| formula | symmetry | system | experiment | theory | remark | VBM depth below vacuum [eV] |
|---|---|---|---|---|---|---|
| Na4TlI5(010) | Immm, No. 71 | slab thickness = 9.9 Å | - | HISS+SOC | - | 6.22 |
| BaV2O6(010) | C2/m, No. 12 | slab thickness = 5.6 Å | - | MS0 | - | 7.32 |
| Ca4GeS5(100) | I4, No. 79 | slab thickness = 8.9 Å | - | HSE06 | - | 4.73 |
| Cd2Zn3S5 | C2 | (100) surface, 8.8 Å film | - | PBEsol+D3(BJ) | - | 5.56 |
| perovskite MnTiO3(100) | - | slab thickness = 10.6 Å | - | r²SCAN | not the ground state | 4.96 |
| Sc2BiSbTe6 | Cm, No. 8 | nanosheet, 1L | - | rev-vdW-DF2 | doubtful | 5.40 |
| HgBiAs(11-20) | P3m1, No. 156 | slab thickness = 8.2 Å | - | GGA-PBEsol | - | 4.29 |
| BaCuBSe3 | C2/m | (100) surface, 10.3 Å film | - | HSE06 | doubtful: the cells may differ in a second way, such as a distortion that only some of them made, so their differences needn't come from the stated change | 4.30 |
| rutile SnO2(101) | P4_2/mnm, No. 136 | slab thickness = 10.7 Å | SnO2 (rutile, P42/mnm): ionisation energy = 8.5 eV | TASK | - | 7.38 |
| Rb2Sb2Al2O7(10-10) | P-3m1, No. 164 | slab thickness = 14.8 Å | - | GGA-PBEsol | - | 4.10 |
| RbLi2BiCl6(11-20) | R-3, No. 148 | slab thickness = 6.6 Å | - | EV93 | doubtful: the cells may differ in a second way, such as a distortion that only some of them made, so their differences needn't come from the stated change | 6.80 |
| CuAsSe2(100) | Pna2_1, No. 33 | slab thickness = 7.6 Å | - | HISS | - | 5.79 |
| ScBi2SbTe6 | Pm, No. 6 | nanosheet, 2-layer stack | - | r2SCAN+D3(BJ) | doubtful | 5.50 |
| Hf3S4Se2 | - | V substituting for Hf in a sheet, 1 in 12 | - | GGA-PBEsol | - | 5.76 |
| ferberite (FeWO4) | P2/c | (001) surface, 4.9 Å film | - | r²SCAN | - | 5.15 |
| AlHfNbO6(100) | P4_2nm, No. 102 | slab thickness = 7.0 Å | - | rMS-RPBEl | - | 7.30 |